Simulation summary

Experimentally, YFeO3 (Pnma) has a = 5.591, b = 7.604, c = 5.282 Å (powder XRD, on the paper's own axes). orthorhombic yttrium orthoferrite (#62) was studied in PBE+D3, where its lattice constant a equals 5.629 Å, its lattice constant b equals 7.585 Å and its lattice constant c equals 5.252 Å.